Calculated properties

crystal & symmetry & case & experimental value & theory & remark & result \\
\hline
SiWO5 & Pm & +1% biaxial strain in the (001) plane & - & rev-vdW-DF2 & - & atomic volume 13.3 Å³/atom \\
dolomite MgCaC₂O₆ & - & -1.2% equibiaxial strain in (0001) & - & HSE06@PBE & - & theoretical band gap 7.24 eV \\
SnSrO₂ & P2₁/m, no. 11 & - & - & LDA & - & direction-averaged hole mass mh (harmonic mean) 3.143 m_e; G_Hill 15.94 GPa; VRH Young's modulus 41.41 GPa; Poisson's ratio (Voigt–Reuss–Hill average) 0.299; longitudinal wave speed cL in a polycrystal 3.235 km/s \\
NiCl2 & - & sheet & - & revPBE & - & theoretical band gap 1.32 eV \\
Al₃TiC₃ & P6₃/mmc, no. 194 & - & - & r2SCAN & - & formation energy per atom -0.44 eV per atom \\
Al₈Cu₃Pt & C222, no. 21 & +0.75% equibiaxial strain in (001) & - & PBEsol & - & theoretical band gap 0.00 eV \\
Mn₂SeTe & P-6m2, no. 187 & uniaxially strained by -1.2% along [0001] & - & SevenNet-l3i5 (machine-learned potential) & - & strain energy 0.196 meV atom⁻¹; uniaxial stress (tension positive) -0.232 GPa \\
Si₄C₃Ge & Amm2, no. 38 & - & - & SCAN & - & electronic DOS in a window of about ±0.2 eV centered on the Fermi energy 0.093 states/eV per atom \\
VW₂Ti₃N₆ & Amm2, no. 38 & - & - & TPSS & doubtful: it includes the strain energy of another functional's geometry & formation energy per atom -1.13 eV per atom \\
cubic BaCl2 & Fm-3m & - & volume 32.95 Å³/atom (diffraction) & PBE & - & atomic volume 33.7 Å³/atom \\
Co & Fm-3m & - & volume 11.13 Å³/atom (diffraction) & WC & - & atomic volume 10.5 Å³/atom \\
ReMnPt4Ga2 & R-3m & at 1.5 GPa & - & PBEsol & doubtful: the cell may not be fully relaxed & maximum spin magnetic moment on a single atom 3.598 μ_B \\
Co₆WTa & P4/mmm, no. 123 & -0.8% equibiaxial strain in (001) & - & PBEsol & - & electronic DOS in a window of about ±0.2 eV centered on the Fermi energy 0.939 states/eV per atom; strain energy 2.234 meV atom⁻¹; mean in-plane normal stress in the tension-positive convention -3.896 GPa \\
Sn₂GeSiO₈ & Cmm2, no. 35 & -1% equibiaxial strain in (001) & - & AM05 & - & atomic volume 10.5 Å³/atom \\
ScGeSbTe₄ & I-4m2, no. 119 & +1.5% equibiaxial strain in (001) & - & PBE & - & strain along the (001) plane normal -0.228 % \\
B2NAs & P3m1 & at 2 GPa & - & LDA & - & electronic DOS in a window of about ±0.4 eV centered on the Fermi energy 0.167 states/eV per atom \\
GeSb₂Te₄ & R-3m, no. 166 & -0.5% equibiaxial strain in (0001) & - & r2SCAN & doubtful & electronic DOS in a window of about ±0.2 eV centered on the Fermi energy 0.309 states/eV per atom \\
InSc₅N₆ & C2/m, no. 12 & -0.8% equibiaxial strain in (001) & - & PBE & - & maximum distance from N to its first-shell neighbors 2.363 Å; strain along the (001) plane normal 0.540 % \\
TaHf₃S₃Se₅ & - & free-standing 2D crystal & - & LDA & - & length of lattice vector a 3.553 Å; lattice parameter b 12.32 Å; mean nearest-neighbor separation 2.526 Å; vertical height h between the lowest and highest atoms 3.272 Å; d_min(Se–first shell) 2.574 Å; maximum distance from Se to its first-shell neighbors 2.645 Å \\
Al2GeSiO7 & Cm & -0.5% biaxial strain in the (001) plane & - & PBE & - & length of lattice vector a 6.399 Å; lattice parameter b 7.851 Å; unit-cell edge length c 4.984 Å; theoretical density 3.757 g/cm3; mean nearest-neighbor separation 1.714 Å; d_min(Si–first shell) 1.596 Å \\
Ni₂PtFe₂ & Cm, no. 8 & ε_biax = +3% in the (001) plane, all other strains zero & - & PBEsol & - & electronic DOS in a window of about ±0.2 eV centered on the Fermi energy 0.983 states/eV per atom; degree of spin polarisation around EF -63.55 %; maximum spin magnetic moment on a single atom 2.760 μ_B; mean in-plane normal stress in the tension-positive convention 12.75 GPa \\
ZrHfO₄ & I-4m2, no. 119 & - & - & LDA & doubtful: it includes the strain energy of another functional's geometry & formation energy per atom -3.80 eV per atom \\
MgZn3Bi2S & P4/mmm & - & - & LAK & - & electronic DOS in a window of about ±0.2 eV centered on the Fermi energy 0.324 states/eV per atom \\
SnSSe & - & sheet, +2.4% biaxial strain in its plane & - & PET-MAD-S 1.6+D3(BJ) (machine-learned potential) & - & lowest zone-center optical phonon frequency (negative if imaginary) 130.8 cm-1 \\